When OsY₂LaSi₂ (Pnma) is calculated with r²SCAN, the volume per atom is 23.8 A^3/atom. When VHfBr₆ (R3) is calculated with r2SCAN+U, the volume per atom is 31.0 A^3/atom. When SnHf₃ (Cmcm) is calculated with r²SCAN, the volume per atom is 21.4 A^3/atom. We ran r²SCAN on Al₂Ru₃Si (Immm) and found that its volume per atom is 12.8 A^3/atom. We ran HSE on RhPdO₂ (R3̄m) and found that its volume per atom is 11.9 A^3/atom. We ran r²SCAN on CrInCdS₄ (Imma) and found that its volume per atom is 21.3 A^3/atom. As measured, V2DyK3O8 (P-3m1) has a volume of 16.38 Å³/atom (293 K, diffraction). When V₂DyK₃O₈ (P3̄m1) is calculated with r²SCAN, the volume per atom is 16.3 A^3/atom. When cubic ZnO₂ is calculated with r²SCAN, the volume per atom is 9.6 A^3/atom.